Calculations on RuAg6Ir2 (Immm) with SevenNet-l3i5 (machine-learned potential) yield a bulk elastic modulus of 118 GPa. With HSE06 hybrid DFT, we obtain for a neutral Ba vacancy in BaY3Ru (P63/mmc) (30-atom cell) a density of states within about 0.4 eV of the Fermi energy of 0.818 states/eV per atom. Calculations on the (110) surface of Zn2SeTe (I-42d) (14.5 Å film) with SOGGA (remark: doubtful: it includes the strain energy of another functional's geometry) yield a specific surface energy of 0.4 J m-2. With DFT (PBEsol), we obtain for a (110) film of PdAl (about 10 Å thick, with Ga for the outermost Al) a workfunction of 4.7 eV. With r2SCAN meta-GGA, we obtain for neutral $\mathrm{V_{Zn}}$ (site 2 of 4) in Cd$_2$Zn$_4$S$_3$Se$_3$ (No. 6) (24-atom cell, chemical potentials of the pure elements) a defect formation enthalpy ΔH$_f$ of 4.0 eV. Calculations on $\mathrm{H_{N}}$ in Zr$_3$GaN (No. 63) (substituted fraction x = 1/6) with DFT-LDA yield a density of states within about 0.4 eV of the Fermi energy of 0.687 states/eV per atom. Calculations on Li3CeSb2 (P-3m1) with PBEsol+SOC yield a net magnetic moment μ of 0.1 μB per atom. Calculations on RbScO$_2$ (No. 122) with vdW-DF yield a theoretical minimum direct energy gap of 3.805 eV. With r2SCAN meta-GGA, we obtain for Fe$_3$N$_2$(001) surface (No. 62) (5.5 Å thick layer) a density of states within about 0.2 eV of the Fermi energy of 0.603 states/eV per atom, a spin polarization near the Fermi level of -21.13 % and a maximum site-projected spin moment of 3.151 μ_B. Calculations on $\mathrm{Pt_{Ag}}$ in Y$_3$Ag$_3$SnSe$_8$ (No. 166) (substituted fraction x = 1/6) with GAM yield a theoretical width of the largest electronic gap close to E$_F$ of 0.450 eV and a theoretical energy gap between occupied and unoccupied states of 0.000 eV. Calculations on ordered In$_{0.25}$Ga$_{0.5}$Al$_{0.25}$As (No. 6) with DFT-LDA yield a theoretical energy gap between occupied and unoccupied states of 0.065 eV. With OFR2, we obtain for $\mathrm{Pb_{In}}$ in AuAg$_2$In (No. 123) (substituted fraction x = 1/8) a density of states within about 0.4 eV of the Fermi energy of 0.318 states/eV per atom. With PET-OMat-S (machine-learned potential), we obtain for $\mathrm{Ga_{Zn}}$ in RuRhZnSn (No. 216) (substituted fraction x = 1/8) a substitution energy E$_{sub}$ of -0.4 eV. With HSE06 hybrid DFT, we obtain for neutral $\mathrm{V_{Cu}}$ in CuTiGe (No. 186) (36-atom cell, chemical potentials of the pure elements) (remark: doubtful: it includes the strain energy of another functional's geometry) a defect formation enthalpy ΔH$_f$ of 0.3 eV. With DFT-LDA, we obtain for KV2Br6 (P-31m) a net magnetic moment μ of 0.6 μB per atom. With DFT (PBEsol), we obtain for L12 CrPt3 (Pm-3m) a lattice parameter a of 3.861 angstrom. In experiments on CrPt3 (Pm-3m), a = 3.873 Å (diffraction). Calculations on Au substituting for Pt (site 1 of 4) in CoPt4Ni3Si8 (Pm) (1 in 8) with rev-vdW-DF2 (remark: doubtful: it includes the strain energy of another functional's geometry) yield a substitution energy E$_{sub}$ of 1.7 eV. Calculations on neutral $\mathrm{Br_{Na}}$ (site 2 of 2) in CsNa$_2$YBr$_6$ (No. 146) (30-atom cell, chemical potentials of the pure elements) with r2SCAN meta-GGA yield a defect formation enthalpy ΔH$_f$ of 3.9 eV. With HISS, we obtain for SrIrNiSb$_2$(100) surface (No. 129) (11.4 Å thick layer) (remark: doubtful: it includes the strain energy of another functional's geometry) a specific surface energy of 0.9 J m-2. With HSEsol, we obtain for Ti$_3$Au$_4$ (No. 139) a net magnetic moment μ of 0.1 μB per atom. Calculations on Ir$_3$Cu$_2$(10$\bar{1}$1) surface (No. 166) (6.9 Å thick layer) with HSE06 hybrid DFT yield a density of states within about 0.2 eV of the Fermi energy of 0.525 states/eV per atom. Calculations on Hf$_2$PdH$_2$ (No. 139) with DFT (PBEsol) yield a density of states within about 0.2 eV of the Fermi energy of 0.632 states/eV per atom. With DFT (PBEsol), we obtain for PtSnSe (No. 29) a mean atomic volume of 21 Å3/atom. Calculations on the (10-10) surface of Sc3RuGa2Al3 (P-62m) (17.2 Å film) with HSEsol (remark: doubtful: it includes the strain energy of another functional's geometry) yield a specific surface energy of 1.8 J m-2. With optB88-vdW, we obtain for a free-standing 2D crystal of RhTeCl (No. 12) (number of layers: 2) an electron effective mass of 0.43 m_0. With vdW-DF-cx, we obtain for $\mathrm{Sr_{Ru}}$ in modified-fluorite RuO$_2$ (substituted fraction x = 1/8) a density of states within about 0.4 eV of the Fermi energy of 0.631 states/eV per atom. Calculations on PtPd$_3$Ag$_2$(001) surface (No. 11) (8.4 Å thick layer) with PET-OMat-S (machine-learned potential) yield a specific surface energy of 1.2 J m-2. With PBEsol+DMFT, we obtain for Ta substituting for Nb in PbNbF6 (Fm-3m) (1 in 4) a largest persistent d-electron local moment in the paramagnet of 0.922 μ_B and a largest equal-time local magnetic moment of any d shell of 1.320 μ_B. With HISS, we obtain for PbGeSn$_2$Se$_3$Te (No. 38) a hole conductivity effective mass (directional harmonic mean) of 0.176 m_0. With DFT (PBEsol), we obtain for $\mathrm{Fe_{Al}}$ in beta-Al$_2$TiO$_5$ (substituted fraction x = 1/12) a cell spin magnetic moment of 5 μ_B and a maximum site-projected spin moment of 3.781 μ_B. Calculations on $\mathrm{Hf_{La}}$ (7-fold site) in X1-La$_2$SiO$_5$ (substituted fraction x = 1/8) with DFT (PBEsol) (remark: doubtful: two programs disagree under PBEsol) yield a substitution energy E$_{sub}$ of 2.4 eV. Calculations on $\mathrm{Cu_{Ga}}$ in Co$_3$GaAl$_2$ (No. 123) (substituted fraction x = 1/4) with MACE-MPA-0 (machine-learned potential) yield a substitution energy E$_{sub}$ of 1.0 eV.